First-principles data

Within SOGGA, Ni$_5$CuGa$_4$ (space group P4/mmm, No. 123) (-1.6% biaxial strain in the (001) plane) is found to have a volume of 11.5 Å³/atom. Within MS2, Ga3Se2S (space group P3m1) (+1.5% biaxial strain in the (0001) plane, other dimensions held) is found to have a theoretical band gap of 1.18 eV. W$_2$Mo$_2$CrN$_5$ (space group P3m1, No. 156) (+0.75% uniaxial strain along [0001]) was studied in PBEsol, where its density of states within about 0.2 eV of the Fermi level equals 0.621 states/eV per atom, its energy relative to the unstrained cell equals 1.050 meV/atom and its uniaxial stress, positive in tension equals 5.054 GPa. Experiment gives unstrained MnPd (P4/mmm) a volume of 14.84 Å³/atom (diffraction). Within LDA, MnPd (space group P4/mmm) (+3% biaxial strain in the (001) plane) (remark: not the ground state) is found to have a volume of 13.9 Å³/atom. Within TM, CoGaAl (space group P4$_2$/mmc, No. 131) (+2% uniaxial strain along [001]) is found to have a density of states within about 0.2 eV of the Fermi level of 0.517 states/eV per atom, an energy relative to the unstrained cell of 6.016 meV/atom and a uniaxial stress, positive in tension of 5.468 GPa. NpS (space group Fm-3m) (+0.8% biaxial strain in the (001) plane) was studied in r²SCAN, where its theoretical band gap equals 0.00 eV. Within PET-MAD-S 1.6 (machine-learned potential), ordered CdS$_{0.5}$Se$_{0.25}$Te$_{0.25}$ (space group P3m1, No. 156) is found to have a volume of 28.5 Å³/atom. Within PET-OMat-S (machine-learned potential), Hg4S3Te (space group Pm) is found to have an energy of formation of -0.11 eV/atom.